Task: estimate the GFN1-xTB (tight binding) result for hexagonal BN (+2% (0001) biaxial strain).
Answer: mean electron mass 0.72 electron masses

Task: estimate the PBEsol result for ordered Na₀.₅Li₀.₅Te [P6₃/mmc].
Answer: volume 27 Å³ per atom

Q: What does r2SCAN give for YSc₂InN₄ [I4/mmm] ([110]–[001] shear strain: +6.75%)?
A: The mean electron mass is 0.36 electron masses.

Task: estimate the PET-MAD-S 1.6 (machine-learned potential) result for Zr₂MoN₃ [P3̄m1].
Answer: shear modulus (Hill average) 87.23 GPa, Young's modulus (Hill average) 233.1 GPa, elastic constant C11 339.6 GPa, elastic constant C12 188.3 GPa, elastic constant C13 174.0 GPa and elastic constant C33 380.9 GPa

Experiment gives unstrained Ni3Fe (Pm-3m) a volume of 11.14 Å³/atom (diffraction).
Task: estimate the MACE-MPA-0 (machine-learned potential) result for Ni₃Fe [C2/m] (-0.5% (001) biaxial strain).
Answer: volume 11 Å³ per atom

Task: estimate the GW (G0W0 from PBE) result for BaCaTi₂O₆ [P4/mmm].
Answer: calculated band gap 3.4 eV

Task: estimate the PBEsol result for ZnGeN₂ [P3m1].
Answer: energy relative to the P21/c structure 115.4 meV/atom

Task: estimate the PW91 result for ZrTiSiGe [Pmmm] (remark: doubtful: it includes the strain energy of another functional's geometry).
Answer: energy of formation -0.5 eV per atom

Task: estimate the revPBE+D3(BJ) result for 2H-AlP (+2% (0001) biaxial strain).
Answer: volume 20 Å³ per atom

As measured, LiCl (Fm-3m) has a band gap of 9.4 eV (NaCl structure).
Q: What does LDA give for rock salt LiCl [Fm3̄m]?
A: The calculated smallest direct gap is 6.786 eV.

As measured, Mg0.5Zn0.5O (alloy, P63mc) has a band gap of 4.5 eV (film).
Q: What does HSE06@PBE give for ordered Mg₀.₅Zn₀.₅O [R3m] (+2% (0001) biaxial strain)?
A: The calculated band gap is 3.3 eV.

Q: What does WC give for Ga₂SbB₃N₆ [P3m1]?
A: The calculated band gap is 0.0 eV.